DFT results

HfWCN (P3m1)
functional: DFT (r2SCAN)
lowest optical phonon at the zone centre (negative if imaginary): 118.6 cm⁻¹

rhombohedral Sb (R-3m), at 0.5 GPa
functional: PET-MAD-S 1.6 (machine-learned potential)
volume: 31.2 Å³ per atom
measured: Sb (R-3m) at ambient pressure: volume = 29.99 Å³/atom (78 K, diffraction)

Ag1 K2 P1 (Cmcm, No. 63)
functional: PBEsol0
calculated band gap: 2.33 eV

H1 I3 Na4 (Pm-3m, No. 221)
functional: DFT-PBEsol
bulk modulus: 17 GPa

Heusler ZrCu2Al (Fm-3m)
functional: DFT-PBEsol
bulk modulus: 141 GPa

MgZnSSe (P3m1), -0.5% biaxial strain in the (0001) plane
functional: WC
energy relative to the unstrained cell: 0.336 meV/atom
mean in-plane stress, positive in tension: -0.485 GPa

Ca1 Ga1 O1 (P4/nmm, No. 129)
functional: SevenNet-l3i5 (machine-learned potential)
shear modulus (Hill average): 29.21 GPa
Young's modulus (Hill average): 78.02 GPa
elastic constant C11: 137.9 GPa
elastic constant C12: 53.95 GPa
elastic constant C13: 63.09 GPa
elastic constant C33: 88.75 GPa

As1 Li1 O3 (R-3c, No. 167)
functional: DFT-PBE
remark: doubtful: it includes the strain energy of another functional's geometry
formation energy: -1.30 eV per atom

Ga2PSb (P3m1)
functional: DFT-PBE
density of states within about 0.2 eV of the Fermi level: 0.052 states/eV per atom

F6 K1 Ru1 (R-3m, No. 166)
functional: DFT-PBEsol
net magnetic moment: 0.38 μB per atom

fcc Ir (Fm-3m, No. 225)
functional: DFT (LDA)
density of states within about 0.2 eV of the Fermi level: 0.891 states/eV per atom
mean Fermi velocity: 8.074 10⁵ m/s
Drude plasma energy (mean over directions): 10.78 eV
resistivity times mean free path, ρλ (mean over directions): 3.684 10⁻¹⁶ Ω m²
measured: Ir (Fm-3m): product of resistivity and mean free path = 3.8 10⁻¹⁶ Ω m² (film, 295 K, by Fuchs' model, Fuchs-Sondheimer fit of resistivity against thickness)

alpha-LiAlO2 (R-3m)
functional: DFT (LDA)
calculated band gap: 6.40 eV

cubic GaAs, +3% [001] uniaxial strain
functional: DFT-PBEsol
density: 5.157 g/cm³
mean distance to the nearest neighbour: 2.474 Å
shortest distance from As to its first shell of neighbours: 2.474 Å
longest distance from As to its first shell of neighbours: 2.474 Å
mean transverse strain: -0.903 %
measured: unstrained GaAs (cubic, F-43m): density = 5.3 g/cm³ (single crystal)

Ge1 S2 (I-42d, No. 122), at the lattice parameters of GeSe2
functional: DFT (LDA)
remark: doubtful: it relaxed to a cell whose proportions differ from the given one's by over 8%
hole mass (harmonic mean over directions): 1.703 m_e

Sb1 V3 (Pm-3n, No. 223), at the lattice parameters of Nb3Sb
functional: DFT-PBE
remark: doubtful
density of states within about 0.2 eV of the Fermi level: 0.866 states/eV per atom

Cu1 Nb1 (P6_3/mmc, No. 194)
functional: PW91
formation energy: 0.56 eV per atom

Si1 Ti1 (Fm-3m, No. 225)
functional: PW91
volume: 16.6 Å³ per atom

Cu1 Pt1 (P-6m2, No. 187)
functional: DFT (r2SCAN)
resistivity times mean free path, ρλ (along c): 13.46 10⁻¹⁶ Ω m²

rock-salt BaTe (Fm-3m, No. 225)
functional: PET-OMAD-S (machine-learned potential)
volume: 41.9 Å³ per atom
measured: volume = 42.62 Å³/atom (diffraction)

Al2 Ga1 P3 (P3m1, No. 156)
functional: PET-OMAD-S (machine-learned potential)
volume: 20.3 Å³ per atom

Ir1 Ni1 Ru2 (P-6m2, No. 187)
functional: DFT-PBEsol
density of states within about 0.2 eV of the Fermi level: 1.042 states/eV per atom
mean Fermi velocity: 4.017 10⁵ m/s
shear modulus (Hill average): 149.2 GPa
Young's modulus (Hill average): 387.8 GPa
elastic constant C11: 568.1 GPa
elastic constant C12: 212.4 GPa

wurtzite InN
functional: DFT-PBEsol
bulk modulus: 136 GPa
measured: bulk modulus = 126 GPa (powder)

rock-salt SrS (Fm-3m)
functional: DFT (r2SCAN)
calculated smallest direct gap: 3.385 eV
measured: smallest direct gap = 4.83 eV (NaCl type, single crystal, 2 K, direct gap at X point)

B19 Mg0.5Cd0.5
functional: PET-OMAD-S (machine-learned potential)
shear modulus (Hill average): 15.39 GPa
Young's modulus (Hill average): 41.83 GPa
Poisson's ratio (Hill average): 0.359
longitudinal speed of sound in a polycrystal: 3.553 km/s
transverse speed of sound in a polycrystal: 1.666 km/s
elastic Debye temperature: 204.1 K